DFT results

formula & space group & system & method & remark & result & experimental value \\
\hline
MoAg & Cmmm & - & MACE-MPA-0 (machine-learned potential) & - & lowest optical-branch frequency at the BZ center (negative for an imaginary mode) 81.35 cm⁻¹ & - \\
TiHfSi & P63/mmc & +2.4% biaxial strain in the (0001) plane & r2SCAN & doubtful & DOS within ~0.2 eV of EF 0.313 states/eV per atom & - \\
Rb2NbCl6 & Fm-3m & - & PET-OMAD-S (machine-learned potential) & without LO-TO splitting & highest Γ-point phonon frequency 327 cm⁻¹ & - \\
LaCo3Si2 & P6/mmm & - & SevenNet-l3i5 (machine-learned potential) & - & volume 14.6 Å3/atom & - \\
Li2PbTa2O7 & I4/mmm & - & PBE & doubtful: it includes the strain energy of another functional's geometry & enthalpy of formation -2.51 eV/atom & - \\
SnZnO2 & P4mm & - & r²SCAN+D3(BJ) & - & length of lattice vector a 3.831 angstrom; lattice parameter c 4.576 angstrom; crystal density 5.342 g/cm3; average nearest-neighbor distance 2.049 angstrom & - \\
SrCuOTe & Cmcm & - & PBE+U & - & DOS within ~0.2 eV of EF 0.501 states/eV per atom & - \\
TaNbO5 & Pm & -2.25% uniaxial strain along [100] & PBE & - & volume 14.0 Å3/atom & - \\
MgZn3SSe3 & Pm & +1% (001) biaxial strain & PBE0@PBE & - & calculated smallest valence-to-conduction band gap at the same k-point 3.351 eV & - \\
MoReS4 & - & sheet, +1.6% biaxial strain in its plane & PBE & without LO-TO splitting & highest Γ-point phonon frequency 412 cm⁻¹ & - \\
cubic perovskite LiNbO3 & - & - & PBE & - & lowest optical-branch frequency at the BZ center (negative for an imaginary mode) -249.2 cm⁻¹; average high-frequency dielectric constant 6.165 & LiNbO3 (R3c): electronic permittivity 4.5 (single crystal, at 1060 nm, square of refractive index at 1.06 um) \\
GeSiCSn & Pmm2 & at 5 GPa & PBEsol & - & length of lattice vector a 3.100 angstrom; b lattice parameter 4.001 angstrom; lattice parameter c 5.489 angstrom; crystal density 5.645 g/cm3; average nearest-neighbor distance 2.076 angstrom; shortest bond length from Sn to its first coordination sphere 2.219 angstrom & - \\
Ga3AsSb2 & I-4m2 & same cell size and shape as In3AsSb2 & PET-OMAD-S (machine-learned potential) & - & bulk elastic modulus 20 GPa & - \\
Fe2CoPd & P4/mmm & -4.5% (001) biaxial strain & PBE & - & length of lattice vector a 2.624 angstrom; lattice parameter c 7.186 angstrom; crystal density 9.301 g/cm3; average nearest-neighbor distance 2.508 angstrom; shortest bond length from Co to its first coordination sphere 2.469 angstrom; longest Co bond length in the first coordination shell 2.624 angstrom & - \\
CrSi2 & P6422 & +2.4% uniaxial strain along [0001] & PBE & - & hole effective mass (harmonic mean over directions) 1.173 m₀; ΔE vs. the undeformed cell 7.102 meV atom⁻¹; uniaxial stress (+ tensile, − compressive) 7.943 GPa & unstrained CrSi2 (C40, P6222): hole mass 3.2 m_e (density-of-states) \\
SiC & P-3m1 & - & MACE-MPA-0 (machine-learned potential) & doubtful: it relaxed to a cell whose proportions differ from the given one's by over 8% & volume 10.6 Å3/atom & SiC (51-layer polytype, R3m): volume 10.34 Å³/atom (diffraction) \\
TiNbMo2 & C2/m & - & r2SCAN & - & DOS within ~0.2 eV of EF 1.056 states/eV per atom; average vF 4.706 10⁵ m/s & - \\
WMoTe4 & P-6m2 & - & LDA & doubtful: it includes the strain energy of another functional's geometry & enthalpy of formation -0.19 eV/atom & - \\
BaCaW2O8 & I-4 & at 15 GPa & PBEsol & - & volume 12.6 Å3/atom & - \\
Hf2ZrTiN4 & Cm & - & PET-OMAD-S (machine-learned potential) & - & volume 11.0 Å3/atom & - \\
SnPtTe4 & - & sheet, +1.2% biaxial strain in its plane & HSE03 & - & ionization potential (IP) 5.10 eV & - \\
AgVF4 & C2/c & - & PBE+U & - & enthalpy of formation -2.56 eV/atom & - \\
WTiS2Se2 & P3m1 & - & PET-MAD-S 1.6 (machine-learned potential) & doubtful: it includes the strain energy of another functional's geometry & enthalpy of formation -0.94 eV/atom & - \\
SnSi5C4Ge2 & P3m1 & - & PBE & - & volume 14.6 Å3/atom & - \\
MgSnZn2O4 & P-42m & - & PBE0@PBE & - & calculated electronic band gap 2.14 eV & - \\
CaH12O6Br2 & P321 & - & HSE06 & - & calculated smallest valence-to-conduction band gap at the same k-point 5.579 eV & - \\
Sc4SeS5 & - & two-dimensional (2D) nanosheet & PBE & doubtful & conduction band minimum below the vacuum level 5.21 eV & - \\
RuCo3PdSi10 & Imm2 & - & rSCAN & doubtful: it includes the strain energy of another functional's geometry & enthalpy of formation -0.33 eV/atom & - \\
Zr3SiO8 & C2/m & - & HSE06@PBE & - & calculated smallest valence-to-conduction band gap at the same k-point 4.403 eV & - \\
TeMoO6 & P4/mmm & at 2.5 GPa & PBEsol & - & calculated electronic band gap 0.00 eV & - \\
NaLiY2Se4 & Cm & on the lattice of NaLiY2S4 & r2SCAN & - & hole effective mass (harmonic mean over directions) 0.406 m₀ & - \\
VNBr & Cmmm & at 6 GPa & HSEsol & - & magnetization M 0.22 Bohr magnetons per atom & - \\